Calculated properties

rhombohedral ScBiSe2Te [R3m] by DFT-LDA -> reciprocal of the direction-averaged inverse hole effective mass 0.350 mₑ, VRH shear modulus G 26.56 GPa, VRH-averaged elastic modulus E 66.64 GPa, elastic tensor component C11 90.71 GPa, elastic tensor component C12 27.15 GPa
orthorhombic Al3B5N8 [Pmm2], under an applied pressure of 6 GPa by rev-vdW-DF2 -> theoretical band gap Eg 3.51 eV
orthorhombic SnPbZrNbO6 [Imm2], ε = +3% along [100], all other strain components zero by optB88-vdW -> DOS near EF (about ±0.2 eV) 0.263 states/eV per atom
orthorhombic Rb2Zn3GeAs4 [C222], +2% equibiaxial strain in (001) by DFT (PBEsol) -> theoretical band gap Eg 0.00 eV
GaIn3O6 [Cm] by DFT (PBE) -> enthalpy of formation -1.54 eV atom⁻¹
ZrNBr, isolated sheet by HSE06@PBE -> ionization energy 6.89 eV
trigonal Zr2Si3C3Sn2 [P3m1], under an applied pressure of 6 GPa by DFT (PBEsol) -> cell volume per atom 15.5 Å^3/atom
CuAu-ordered GaAlAs2 [P-4m2] by GW (G0W0 from PBE) -> theoretical band gap Eg 1.77 eV
rhombohedral TiNiSi4 [R-3m] by DFT (PBEsol) -> DOS near EF (about ±0.2 eV) 0.340 states/eV per atom
tetragonal Hf2Pd [I4/mmm] by DFT (PBE) -> lattice constant a 3.291 angstrom, lattice parameter c 10.81 angstrom, ρ 13.14 g/cm^3, average distance from each atom to its closest neighbor 2.887 angstrom [experimental value: a = 3.251, c = 11.061 Å (X-ray powder diffraction)]
monoclinic Sc3AlO6 [Cm], uniaxial strain ∥ [010]: +0.8% by rigid-ion Morse (force field) -> cell volume per atom 11.4 Å^3/atom
hexagonal Li2MgGa [P63/mmc] by PET-MAD-S 1.6 (machine-learned potential) -> bulk elastic modulus 32 GPa
monoclinic CdGaS2Cl [P2/m] by DFT (PBE) (remark: doubtful) -> reciprocal of the direction-averaged inverse hole effective mass 0.782 mₑ
Mg2B2O5 [P-1] by DFT (PBE) -> cell volume per atom 9.8 Å^3/atom [experimental value: volume = 9.52 Å³/atom (296 K, diffraction)]
TiIr3O8 [C2/m], at 10 GPa by DFT (PBE) -> DOS near EF (about ±0.4 eV) 0.395 states/eV per atom
monoclinic Ag2BiSbS4 [C2/m], with the lattice vectors of Ag2BiAsS4 by DFT (PBEsol) -> theoretical Eg (direct) 0.376 eV
paraelectric SbSI [Pnma], uniaxial strain ∥ [010]: +1.2% by r2SCAN+D3(BJ) -> maximum first-shell S–neighbour separation r_max 2.701 angstrom, mean strain normal to the load axis -0.386 %
monoclinic In6AlSb2As5 [Cm] by PET-OMat-S (machine-learned potential) -> VRH shear modulus G 24.51 GPa, VRH-averaged elastic modulus E 62.37 GPa, Poisson's ratio νH in the Hill approximation 0.272, Vickers hardness predicted by an empirical model 3.701 GPa, longitudinal wave speed cL in a polycrystal 3.881 km s⁻¹, shear sound speed (polycrystalline) 2.171 km s⁻¹
AgCuAl2 [R3m] by DFT (PBE) -> DOS near EF (about ±0.2 eV) 0.296 states/eV per atom, orientationally averaged unscreened plasma frequency 7.393 eV, in-plane Drude plasma frequency 7.515 eV, intraband plasma frequency ωp (E ∥ c) 7.143 eV, directionally averaged resistivity–mean free path product 9.671 10⁻¹⁶ Ω m², resistivity–mean free path product in the basal plane 9.374 10⁻¹⁶ Ω m²
tetragonal Pd2NiSi6 [I4/mmm] by r2SCAN meta-GGA -> cell volume per atom 15.0 Å^3/atom
rhombohedral LiAlTe2 [R3m] by PET-OMat-S (machine-learned potential) -> cell volume per atom 30.6 Å^3/atom
monoclinic VPdTe2S2 [P2/m] by r2SCAN meta-GGA -> theoretical band gap Eg 0.00 eV
BiAsS3, isolated sheet, with the lattice vectors of BiSbS3 by TPSS -> conduction band minimum below the vacuum level 4.99 eV
Sn5GeSi10 [P2], +2% biaxial strain in the (100) plane by GFN1-xTB (tight binding) -> cell volume per atom 24.7 Å^3/atom
Mo2ReS5Se, isolated sheet by DFT (PBEsol) (remark: doubtful: the average over energy may be far from the value at the Fermi level itself, and can even change the other way) -> DOS near EF (about ±0.2 eV) 0.462 states/eV per atom
orthorhombic ordered In0.8Al0.2P [Imm2] by AM05 -> reciprocal of the direction-averaged inverse hole effective mass 0.171 mₑ
monoclinic Mg3SeTe2 [C2/m] by PET-MAD-S 1.6 (machine-learned potential) -> enthalpy of formation -1.13 eV atom⁻¹
orthorhombic VTi3Si4 [Pmmm] by DFT-LDA -> theoretical band gap Eg 0.00 eV
RhCu [P63/mmc] by r2SCAN+rVV10 (remark: doubtful) -> net magnetization 0.25 μB/atom
Ga2AlSb3 [Pm], -1% uniaxial strain along [001] by DFT (PBEsol) -> elastic strain energy 0.968 meV per atom, axial stress under uniaxial loading (tensile positive) -0.977 GPa
monoclinic CdZn2O3 [C2] by MACE-MPA-0 (machine-learned potential) -> enthalpy of formation -1.41 eV atom⁻¹
trigonal MgZnPI [P3m1], +0.8% equibiaxial strain in (0001) by DFT (PBEsol) (remark: without LO-TO splitting) -> highest phonon wavenumber at q = 0 (without LO–TO splitting) 379 cm-1